Calculated properties

## CuIn4AuSn4 [#5], biaxially strained by -0.75% in the (001) plane
PET-OMat-S (machine-learned potential) results
cell volume per atom: 24.9 A^3/atom

## ordered Ge0.25Si0.75C [#25]
r2SCAN+rVV10 results
cell volume per atom: 11.3 A^3/atom

## Si4GeC3 [#215]
GGA-PBEsol results
cell volume per atom: 12.6 A^3/atom

## bcc elemental ruthenium
GFN1-xTB (tight binding) results
cell volume per atom: 15.2 A^3/atom
experiment: Ru (P63/mmc): volume = 13.57 Å³/atom (diffraction)